First-principles data

We ran HSE06+rVV10 on r²SCAN+rVV10 geometries on single V atom on unsupported graphene with a six-carbon pore, one hexagon in size, whose 6 pore-edge atoms are substituted by N (remark: the same calculation in r2SCAN+rVV10 missed its lab check) and found that its binding energy (at its deepest site, against the free atom, positive if bound) is 5.61 eV and its energy relative to an adatom on the pristine sheet (at its deepest site) is -4.85 eV.

We ran LAK on r²SCAN geometries on an O atom (bonded to 1 In and 2 Ga; 3.21 Å from the defect) at an O vacancy holding one H (charge +1; as H on metal; the missing O was bonded to 3 In and 1 Ga; nearest metals Ga at 1.7 Å, In at 2.3 Å, In at 2.6 Å, In at 2.7 Å and In at 3.3 Å) in amorphous indium gallium zinc oxide with an atomic ratio of In:Ga:Zn = 3:1:1 (remark: such values missed their lab check; a learned potential made the glass) and found that its quadrupole coupling C_Q of ¹⁷O is 4.52 MHz.

We ran RPBE on r²SCAN geometries on Li substituting for Hf (Li_Hf) in HfN in Fm-3m (rich limits set by the pure elements or spontaneous vacancies, ignoring other compounds) (remark: not checked against measurements) and found that its solution energy (Hf-rich, Li from bulk Li) is -0.33 eV and its solution energy (N-rich, Li from bulk Li) is -1.09 eV.

We ran rev-vdW-DF2 on the adsorbed CH2CHC species on the N-terminated (10-11) facet of ε-phase TaN and found that its shortest bond from adsorbate C to surface Ta is 2.15 Å, its longest C-C bond length within the adsorbate is 1.50 Å and its C-H bond length within the adsorbate is 1.10 Å.

When the reaction 1/2 F2(g) → F(surface) on initially bare Al(111), after adsorbing 7.3 F per nm² (0.83 nm² cell) is calculated with RPBE//r²SCAN+rVV10 (remark: r2SCAN+rVV10 missed its lab check; a rebuilt layer, which a real surface needn't reach), the mean reaction energy (from zero up to this coverage) is -4.08 eV and the mean reaction energy (from 4.8 per nm² up to this coverage) is -4.12 eV.

When the gas-phase reaction AsH2Et → AsH3 + C2H4 is calculated with transition-state theory on PBE0-D3(BJ) (remark: not checked against measurements), the log10 of the high-pressure rate constant in s⁻¹ (200 °C) is -15.1, the log10 of the high-pressure rate constant in s⁻¹ (300 °C) is -10.1 and the log10 of the high-pressure rate constant in s⁻¹ (400 °C) is -6.5.

We ran B2GP-PLYP-D3(BJ)//ωB97X-D3(BJ) on gaseous TiFCl2 (name: dichlorofluorotitanium) and found that its vertical ionization energy is 9.22 eV.

When the gas-phase dissociation PbH2⁺ (in loosely held pieces) → PbH + H⁺ is calculated with ωB97M-V//ωB97X-D3(BJ) (remark: not checked against measurements), the dissociation energy at 0 K is 8.90 eV.

When the intrinsic stacking fault on (111) in Si in Fd-3m (with 2×10²⁰ free holes per cm³) is calculated with r²SCAN, the expansion normal to the fault is 0.056 Å.

We ran optB88-vdW//rev-vdW-DF2 on C2H5/MoSi2(110) (tetragonal phase, Mo/Si-terminated) (remark: the same calculation in rev-vdW-DF2 missed its lab check) and found that its formation energy (against CH4(g) and H2(g)) is 0.94 eV.

We ran r²SCAN + defect scattering theory on Hf on a lattice site (Hf_Ir) in Ir in Fm-3m (remark: spin-orbit coupling would change it) and found that its residual resistivity in the dilute limit is 3.08 μΩ cm per at.%.

We ran LAK on r²SCAN geometries on an In atom (with a share of the trapped electrons; neighbours O at 2.12, 2.12, 2.20 and 2.30 Å; nearest metal In at 2.84 Å; 4.92 Å from the defect) at interstitial H (charge -1; as a hydroxyl; nearest metals In at 2.6 Å, In at 2.7 Å, In at 2.8 Å, In at 2.9 Å and In at 3.1 Å) in amorphous In-Ga oxide (In:Ga = 3:1) (remark: such values missed their lab check, which had only other elements; a learned potential made the glass; it may ionize in a larger cell; metals trap two of the electrons, and in HSE06 such forms are almost never as stable as charge +1) and found that its quadrupole coupling C_Q of ¹¹⁵In is -203 MHz and its field-gradient asymmetry η is 0.15.

When a Hf atom (in Cl2Hf; bonded to 2 Cl, and to 4 O of the surface) of the adsorbed product of the step HfCl3* → HfCl2* + Cl* (earlier: HfCl4 dissociates at its bond to Cl) on bare wurtzite ZnO(10-10) (coverage 0.75 per nm²) is calculated with PBEsol ΔSCF on r²SCAN+rVV10 geometries (remark: its lab check passed, but had no case like this; its calibration, in a metal, may not carry over; the product may have lower forms; less sure for a transition metal in a compound), the core-level Hf 4f7/2 binding energy (from the vacuum level of the adsorbate-free surface, calibrated to one measured line) is 21.51 eV.

When the gas-phase dissociation BH(CO) → BH + CO is calculated with PBE0-D3(BJ)//ωB97X-D3(BJ) (remark: not checked against measurements), the bond dissociation energy at 0 K is 2.60 eV.

When the (113) surface of TiSi2 in Fddd (outer planes as cut: Ti/Ti/Si/Si at depths of 0.0/0.6/0.8/1.4 Å, axes: 4.8 × 8.3 × 8.5 Å) is calculated with r²SCAN+rVV10//rev-vdW-DF2 (remark: not checked against measurements), the work function is 3.2 eV. In the lab, TiSi2 (Fddd) shows a work function of 4.53 eV (photoemission in ultrahigh vacuum).

We ran r²SCAN on beta-LuAlB4 (axes c < a < b) and found that its lattice constant a is 7.264 Å, its lattice constant b is 9.249 Å and its lattice constant c is 3.488 Å. Experimentally, it has a = 7.289, b = 9.286, c = 3.504 Å (298 K, diffraction, on the paper's own axes).

We ran r²SCAN on a Ga atom (bonded to 4 O at 1.84 to 1.90 Å) in glassy Ga2O3 (defect-free, quenched sample 3) (remark: such values missed their lab check; a learned potential made the glass; the sign means little, as η is near 1) and found that its quadrupole coupling C_Q of ⁷¹Ga is 15.3 MHz and its field-gradient asymmetry η is 0.92.

We ran r²SCAN+rVV10 on wurtzite ZnO alloyed with Mg at 16.7% of the cation sites ((0001) film at +1% biaxial strain, one quasi-random Zn40Mg8O48 cell) (remark: not checked against measurements) and found that its electromechanical coupling kt² is 13.5 %.

We ran r²SCAN+rVV10//rev-vdW-DF2 on the decomposition of surface-bound CN to surface-bound carbon and nitrogen atoms on aluminum/rhodium-terminated RhAl(110) (remark: not checked against measurements) and found that its reaction energy (each species adsorbed separately) is 1.54 eV.

When AlN (wurtzite), Mg content 16.7% and Zr content 16.7% of cation sites ((0001) film at 0% biaxial strain, one quasi-random Al32Mg8Zr8N48 cell) is calculated with r²SCAN+rVV10, the volume per cation site is 22.95 Å³, the c/a ratio is 1.554, the mean internal parameter u is 0.3905 and the mean in-plane stress (positive if tensile) is 0.0 GPa.

We ran a collision-limit estimate on r²SCAN-D4//PBE0-D3(BJ) on the gas-phase reaction Mo(iPr-amd)3 → Mo(iPr-amd)2 + iPr-amd (iPr-amd: N,N'-diisopropylacetamidinato) (remark: not checked against measurements) and found that its log10 of an upper bound on the high-pressure rate constant in s⁻¹ (200 °C) is -17.5, its log10 of an upper bound on the high-pressure rate constant in s⁻¹ (300 °C) is -10.5 and its log10 of an upper bound on the high-pressure rate constant in s⁻¹ (400 °C) is -5.6.

When an In atom (bonded to 6 O; 3.85 Å from the defect) at interstitial H (charge +1; as a hydroxyl; nearest metals Zn at 2.6 Å, Ga at 2.6 Å, Zn at 2.7 Å, In at 2.8 Å and In at 3.2 Å) in amorphous InGaZnO4 cooled from the melt at 3 K/ps is calculated with LAK on r²SCAN geometries (remark: such values missed their lab check, which had only other elements; a learned potential made the glass; includes a lasting rearrangement of the glass), the quadrupole coupling C_Q of ¹¹⁵In is 266 MHz.

We ran LAK ΔSCF on r²SCAN geometries on an O atom (bonded to 2 Hf at 2.04 to 2.25 Å and 2 Ru at 2.17 to 2.21 Å; 1.7 Å into the amorphous HfO2 from the electrode's outer plane) in a stack of amorphous HfO2 sandwiched between two Ru(0001) electrodes (remark: atoms' shifts narrowly missed their lab check; one small model of the interface; the stack has a lower, rebuilt form; the oxide's binding energies are probably too high) and found that its core-level O 1s binding energy (from the Fermi level, calibrated to one measured line) is 530.09 eV.

We ran RPBE on r²SCAN+rVV10 geometries on one Mo atom on free-standing pristine monolayer 1H-MoS2, at 2% biaxial tension (remark: the same calculation in r2SCAN+rVV10 missed its lab check) and found that its binding energy (at its deepest site, against the free atom, positive if bound) is 1.98 eV and its energy relative to the free atom (at the transition state for passing through) is 0.29 eV.